Simulation summary

With DFT-r2SCAN, we obtain for the (100) surface of alpha-CdSO4 (space group Pmn21) (9.8 Å film) an electron affinity (EA) of 4.3 eV.

With DFT-PBEsol, we obtain for alpha-thorium orthosilicate a volume per atom of 13 Å3/atom. Measurements on it find a volume of 13.39 Å³/atom (diffraction).